Calculated properties

At the r2SCAN+rVV10 level, triiron silicide (Fe3Si) (space group Fm-3m) shows an E_f of -0.2 eV atom⁻¹. In experiments on it, the formation enthalpy is -103 kJ/mol (at 298 K, by metal solution calorimetry).

According to r2SCAN-L, PbH3Br (space group Cmc2_1) (remark: doubtful: it includes the strain energy of another functional's geometry) has an E_f of 0.1 eV atom⁻¹.

According to PBEsol, RbRaF6 (space group P-3) has an E_f of -2.0 eV atom⁻¹.

At the MACE-MPA-0 (machine-learned potential) level, Ti2CoPd (space group P4/mmm) shows an E_f of -0.5 eV atom⁻¹.

At the r²SCAN level, Ba4PtAg (space group C2/m) shows an E_f of -0.4 eV atom⁻¹.

At the r2SCAN+rVV10 level, TiMoCo4Ag2 (space group P-4m2) (remark: doubtful: it includes the strain energy of another functional's geometry) shows an E_f of 0.4 eV atom⁻¹.

At the HSE06+D3(BJ) level, C6H6IN (space group P2_1/m) (remark: doubtful: it includes the strain energy of another functional's geometry) shows an E_f of 0.0 eV atom⁻¹.

According to r2SCAN-L, BaZnBiSb (space group I4/mmm) (remark: doubtful: it includes the strain energy of another functional's geometry) has an E_f of -0.7 eV atom⁻¹.